{"compound": "Pb₃Hf₂Sc₃", "space_group": "No. 193", "method": "the bands' velocities (r²SCAN, with PBEsol's spin-orbit correction)", "plasma energy ħω_p calculated with r2SCAN, including any SOC shift [eV]": 2.70}
{"compound": "RuZrSi", "space_group": "No. 189", "experiment": "band gap = 0 eV (Fe2P type, a metal, no gap)", "method": "r2SCAN meta-GGA", "calculated Eg [eV]": 0.00}
{"compound": "GeVO₄", "space_group": "No. 65", "method": "r²SCAN+U", "modulus of elasticity in shear [GPa]": 146, "Young's modulus (Y) [GPa]": 370}
{"compound": "Zn₇Ta₆", "space_group": "No. 166", "method": "r2SCAN meta-GGA", "theoretical density [g/cm^3]": 12.92, "energy relative to competing phases [meV per atom]": -11, "cohesive energy [eV atom⁻¹]": 4.62, "N(EF) [per eV per atom]": 0.33}
{"compound": "Sc₂MgS₃", "space_group": "No. 164", "method": "r2SCAN meta-GGA", "bulk modulus B [GPa]": 95}
{"compound": "SrMg2Ga2N4", "space_group": "P4/m", "method": "r2SCAN meta-GGA", "bulk modulus B [GPa]": 130}
{"compound": "SrPtIn4", "space_group": "Cmcm", "system": "(021) surface", "method": "r2SCAN meta-GGA", "surface formation energy [J m⁻²]": 0.82}
{"compound": "Ho2FeAl3", "space_group": "R-3m", "system": "(01-15) surface", "method": "r²SCAN+rVV10", "surface formation energy [J m⁻²]": 1.75}
{"compound": "Pd₃Ge₂", "space_group": "No. 63", "method": "r2SCAN meta-GGA", "magnetic moment [μB per atom]": 0.00}
{"compound": "Ga₂Sc₇Te₂", "space_group": "No. 44", "method": "r²SCAN+rVV10", "bulk modulus B [GPa]": 74}
{"compound": "Sc4Se3S2", "space_group": "C2/m", "method": "r²SCAN+rVV10", "theoretical density [g/cm^3]": 4.27, "cohesive energy [eV atom⁻¹]": 5.52, "N(EF) [per eV per atom]": 0.371}
{"compound": "KPrTe4", "space_group": "P4/nbm", "method": "DD-r²SCANH", "remark": "4f levels left out", "difference between the lowest direct and fundamental band gaps (E_dir − Eg) in DD-r2SCANH [eV]": 0.83}
{"compound": "Ag₂BaGeS₄", "space_group": "No. 121", "experiment": "volume = 23.36 Å³/atom (diffraction)", "method": "r²SCAN+rVV10", "V/N [Å^3/atom]": 23.2}
{"compound": "Mn5O8", "space_group": "C2/m", "method": "HSE06 hybrid DFT", "calculated Eg [eV]": 2.26}
{"compound": "RbSb", "space_group": "P212121", "experiment": "formation enthalpy = -100 kJ/mol (298.15 K, National Bureau of Standards selected value)", "method": "r2SCAN meta-GGA", "heat of formation [eV atom⁻¹]": -0.58}
{"compound": "AgHg2GaS4", "space_group": "Pmn21", "method": "HSE06 hybrid DFT", "calculated Eg [eV]": 1.28}
{"compound": "LaBa₄O₅", "space_group": "No. 79", "method": "r²SCAN+rVV10", "magnetic moment [μB per atom]": 0.00}
{"compound": "ZrGeO₄ (zirconium orthogermanate)", "space_group": "No. 88", "method": "an optimally tuned hybrid with spin-orbit coupling", "calculated Eg [eV]": 6.42}
{"compound": "SnCdAg₂Te₄", "space_group": "No. 121", "method": "Boltzmann equation in r²SCAN+rVV10", "Wigner coherence term as a fraction of the total lattice thermal conductivity at 300 K (r2SCAN, Boltzmann transport) [%]": 10.25, "max/min LTC anisotropy at 300 K (DFT-r2SCAN + BTE)": 1.20, "300 K lattice thermal conductivity (LTC) in the lowest-κ direction from r2SCAN Boltzmann transport calculations [W/(m·K)]": 0.82, "mean relative spectral width of the phonon modes at 300 K from Boltzmann transport theory at the r²SCAN level [%]": 5.14, "mean phonon thermal conductivity κph at 300 K calculated using r2SCAN with van der Waals corrections [W/(m·K)]": 0.927}
{"compound": "thortveitite-type magnesium diarsenate", "experiment": "volume = 11.77 Å³/atom (diffraction)", "method": "r²SCANh", "V/N [Å^3/atom]": 11.7}
{"compound": "VHgLiO₄", "space_group": "No. 63", "method": "HSE06 hybrid DFT", "calculated direct band gap [eV]": 3.09}
{"compound": "Rh₇Nb₃", "space_group": "No. 12", "system": "(100) surface plane", "method": "r2SCAN meta-GGA", "surface formation energy [J m⁻²]": 2.47}
{"compound": "GaCu₂BS₄", "space_group": "No. 121", "method": "r2SCAN meta-GGA", "magnetic moment [μB per atom]": 0.00}
{"compound": "KNa2GaO3", "space_group": "Pnma", "system": "(100) surface", "method": "r2SCAN meta-GGA", "surface formation energy [J m⁻²]": 0.78}